Computed values

DFT (r2SCAN) gives Al5Fe2V (No. 139) an average volume per atom of 13.6 Å^3/atom.
DFT (r2SCAN) predicts that NiSr3H2O3 (No. 25) has an average volume per atom of 13.8 Å^3/atom.
DFT-PBE predicts that Cs2AgF4 (Cmce) has an average volume per atom of 22.7 Å^3/atom. Experimentally, Cs2AgF4 (I4/mmm) has a volume of 21.27 Å³/atom (diffraction).
HSEsol predicts that Cs2GeBr4 (No. 139) has an average volume per atom of 37.6 Å^3/atom.
DFT (r2SCAN) gives Hg3Sr (No. 194) an average volume per atom of 27.2 Å^3/atom.
rev-vdW-DF2 predicts that KAuO2 (Pmmm) has an average volume per atom of 15.9 Å^3/atom. Experiment gives KAuO2 (Pmmm) a volume of 15.75 Å³/atom (diffraction).
DFT (r2SCAN) gives Co2Mn2N (No. 123) an average volume per atom of 11.4 Å^3/atom.
DFT-PBE predicts that ZnSrB2O5 (No. 46) has an average volume per atom of 12.2 Å^3/atom.